Simulation summary

| Crystal | Space group | Case | Theory | Result | experiment |
|---|---|---|---|---|---|
| monoclinic BaLaNiSbO$_6$ | Cm, #8 | under an applied pressure of 8 GPa | r2SCAN | volume per atom 12.4 Å³/atom | - |
| monoclinic Mg$_2$Zn$_4$Se$_5$Te | Cm, #8 | under biaxial strain of -1% in the (100) plane | HSE06 | calculated lowest direct band-gap energy E$_{dir}$ 2.037 eV; strain-induced change in total energy 1.877 meV/atom; avg. in-plane stress (+ = tension) -1.099 GPa | - |
| monoclinic Ca$_4$Mg$_2$As$_2$BiSb | Cm, #8 | - | r2SCAN | shortest Bi–X distance (X in the first shell) 2.945 angstrom; longest Bi bond length in the first coordination shell 3.307 angstrom | - |
| monoclinic ZrSeTe | C2/m, #12 | - | vdW-DF2 | density of states within about 0.4 eV of the Fermi energy 0.207 states/eV per atom | - |
| Sr2RuPt3Si4 | P-4m2 | - | HSE06 | bulk modulus K 125 GPa | - |
| rhombohedral Cs$_3$Rb$_2$AuBiSb | R3m, #160 | - | PBEsol+D3 | calculated bandgap 0.55 eV | - |
| monoclinic Li$_4$Hf$_2$Se$_5$S | Pm, #6 | - | PBEsol | threshold energy for strong absorption (10 per micrometer) 2.229 eV; reflectance (589 nm) 31.19 %; n at 589 nm 3.494; 589 nm extinction coefficient 0.338; n at 193 nm 2.276; 193 nm extinction coefficient 1.943 | - |
| Ta3WB3 | R3m | - | optB88-vdW | density of states within about 0.2 eV of the Fermi energy 0.438 states/eV per atom | - |
| cubic TaRh intermetallic | Pm$\bar{3}$m, #221 | with the lattice vectors of ScRh | HISS | density of states within about 0.2 eV of the Fermi energy 1.003 states/eV per atom; mean magnitude of the group velocity on the Fermi surface 5.640 10⁵ m/s | - |
| orthorhombic PbCdSe$_2$ (lead cadmium selenide) | Pmc2$_1$, #26 | - | r2SCAN | formation energy -0.61 eV/atom | - |
| tetragonal PtF$_4$ (platinum fluoride) | I4$_1$md, #109 | uniaxial [110] strain of +1.5% | PET-OMAD-S (machine-learned potential) | volume per atom 13.0 Å³/atom | unstrained PtF4 (Fdd2): volume 12.71 Å³/atom (293 K, diffraction) |
| monoclinic C$_8$H$_{10}$P$_2$ | P2$_1$/c, #14 | - | rVV10 | lowest zone-center optical phonon frequency (negative if imaginary) 13.45 1/cm | - |